Simulation summary

| compound | space group | case | functional | remark | result |
|---|---|---|---|---|---|
| CrMo$_2$ | Cmcm | - | r²SCAN | - | site magnetic moment (max.) 1.24 Bohr magnetons; saturation magnetisation μ_0M_s 0.00 T; magnitude of the spin polarization at the Fermi level 0.00 %; energy gain of the FM state over the most stable alternative spin configuration -20 meV per magnetic atom |
| AlBr$_{32}$Ga$_8$Ge$_3$ | C2/m | - | rev-vdW-DF2 | - | density ρ 3.91 g/cm3; energy above the convex hull of competing phases 43 meV atom⁻¹; electronic DOS g(E$_F$) 0.12 per eV per atom |
| As$_2$Be$_2$Mg | P-3m1 | - | DD-r²SCANH with spin-orbit coupling | - | difference between the lowest direct and fundamental band gaps (E$_{dir}$ − E$_g$) in DD-r2SCANH 2.12 eV |
| Hg2CdS3 | Cc | - | HSE | - | computed E$_g$ (direct) 0.95 eV |
| CHfTa | Pnma | pH: 7 | a Pourbaix diagram (r²SCAN, with tabulated energies of ions and oxides) | - | ΔG$_{pbx}$ (pH 7, 0 V) 2.87 eV atom⁻¹; proportion of atoms other than O and H forming aqueous or gaseous species at 0 V and pH 7 33 %; Pilling–Bedworth ratio for the O-containing solids formed at pH 7 and 0 V 1.7 |
| Al$_3$LaO$_7$Sr | Cmm2 | - | r²SCAN | - | E$_{form}$ -3.46 eV atom⁻¹ |
| CuRh$_2$Se$_4$ | Fd-3m | - | r²SCAN+rVV10 | - | E$_{form}$ -0.48 eV atom⁻¹ |
| AsSe$_4$Y$_5$ | Immm | - | a learned potential, quasi-harmonic to first order, on a structure that the potential relaxed and DFT didn't | - | axial thermal expansivity (1/c)(dc/dT) at 300 K from an ML potential 11.2 10⁻⁶/K |
| BaBe$_3$O$_4$ | P-62c | - | r²SCAN | - | net magnetization 0.00 Bohr magnetons per atom |
| BiLa | Fm-3m | - | GGA-PBEsol | - | volume 35.2 Å^3/atom |
| GeTbZn | P6$_3$/mmc | - | r²SCAN+rVV10 | - | E$_{form}$ -0.81 eV atom⁻¹ |
| YRhGa | Pnma | (101) surface | r²SCAN | - | electron work function 3.07 eV |
| FeNi$_2$O$_6$Sb | R3 | (10-17)-oriented surface | r²SCAN+U | may be polar | E$_{surf}$ 1.50 J m⁻² |
| Ac$_2$ClNi$_2$ | R-3m | - | r²SCAN+rVV10 | - | density ρ 7.99 g/cm3; energy above the convex hull of competing phases -32 meV atom⁻¹; cohesive energy E$_c$ 4.73 eV atom⁻¹; electronic DOS g(E$_F$) 0.79 per eV per atom |
| Ca8Mn8AlSi7O32 | P1 | - | HSE | the magnetic order is undecided | net magnetization 0.16 Bohr magnetons per atom |
| InO$_4$W | Cmmm | neutral O monovacancy (VO) | r²SCAN | - | vacancy-induced change in total magnetic moment 0.00 Bohr magnetons |